crystal & space group & system & method & remark & calculated band gap E$_{g}$ [eV] & experimental value \\
\hline
Ti2Ni3 & C2/m & - & SOGGA11 & - & 0.0 & - \\
ZnTlAlSe$_{2}$STe & P1 & - & r2SCAN & - & 1.0 & - \\
strontium gallate & C2 & constrained to the SrAl$_{2}$O$_{4}$ lattice & DD-RSH-CAM & - & 6.9 & unstrained SrGa2O4 (phase not stated): optical gap = 4.7 eV (optical absorption) \\
Ge2SeS & Pmc21 & - & HSE06 & - & 1.5 & Ge2SeS (alloy, Pnma): band gap = 1.38 eV (polarised absorption and photoreflectance) \\
Pb$_{3}$Sn$_{2}$S$_{2}$Se$_{3}$ & R3m & -0.5% (11-20) biaxial strain & r2SCAN+rVV10 & doubtful: the gap is so narrow that the bands may be crossed or inverted & 0.0 & - \\
GaAlAs$_{2}$ & Cm & - & evGW@r2SCAN & - & 2.0 & - \\
MgY2Ni & Cmmm & - & WC & - & 0.0 & - \\
Zn$_{2}$Cd$_{3}$Se$_{2}$Te$_{3}$ & Imm2 & at 2 GPa & HSE06 & - & 1.6 & - \\